Simulation summary

compound  symmetry  case  theory  remark  highest-frequency Γ mode without LO–TO splitting [1/cm]  measured
BiSr2Cl  #166  -  DFT-PBEsol  without LO-TO splitting  131  -
Al2InP3  #119  at 6 GPa  DFT-PBEsol  without LO-TO splitting  463  -
CSi3  #164  -  DFT-PBEsol  without LO-TO splitting  734  -
AgNa2RbO2  #58  -  DFT-r2SCAN  without LO-TO splitting  562  -
ZnAgGe  #216  -  AM05  without LO-TO splitting  172  -
SnZr2Al  #139  -  DFT-HSE06  without LO-TO splitting  263  -
TiWTaC3  #146  -  PET-OMAD-S (machine-learned potential)  without LO-TO splitting  584  -
Na2ZnMgF6  #225  -  DFT-HSE06  without LO-TO splitting  572  -
B2PSb  #115  lattice parameters set to B2PAs values  DFT-HSE06  without LO-TO splitting  835  -
SnPtBa  #187  -  DFT-HSE06  without LO-TO splitting  166  -
SrSi2-type BaSi2  -  -  MACE-MPA-0 (machine-learned potential)  without LO-TO splitting  300  BaSi2 (orthorhombic, Pnma): highest zone-centre phonon = 486 cm⁻¹ (film, Raman microscopy)
Sr3AsClBr2  #123  -  DFT-r2SCAN  without LO-TO splitting  166  -
Zn6SSeTe4  #156  -  DFT-r2SCAN  without LO-TO splitting  311  -
Sc3In2N5  #12  -  DFT-PBEsol  without LO-TO splitting  583  -
GaInFeMn  #47  (010) in-plane biaxial strain of -2%  SevenNet-l3i5 (machine-learned potential)  doubtful: it relaxed to a cell whose proportions differ from the given one's by over 8%; without LO-TO splitting  239  -
Cs6OTe2  #164  -  r2SCAN+D3(BJ)-ATM  without LO-TO splitting  224  -
Sn2Ag2Ba  #139  (100) in-plane biaxial strain of -1.5%  PET-OMAD-S (machine-learned potential)  without LO-TO splitting  167  -
Cs2CuAuCl6  I4/mmm  -  DFT-PBEsol  without LO-TO splitting  372  -
AlIn2GaN4  #65  -  DFT-PBEsol  without LO-TO splitting  623  -
VTlBr6  #12  -  DFT-r2SCAN  without LO-TO splitting  236  -
K2AgIrCl6  P-3m1  +1% uniaxial strain along [1-100], other dimensions held  DFT-HSE06  without LO-TO splitting  322  -
Hf4CN3  #65  -  DFT-PBEsol  without LO-TO splitting  648  -
2H-WS2  #194  at 6 GPa  rev-vdW-DF2  without LO-TO splitting  448  WS2 (P63/mmc) at ambient pressure: highest zone-centre phonon = 438.3 cm⁻¹ (powder, 300 K, infrared reflectance)
B3N2P  #119  -  PET-MAD-S 1.6 (machine-learned potential)  without LO-TO splitting  1052  -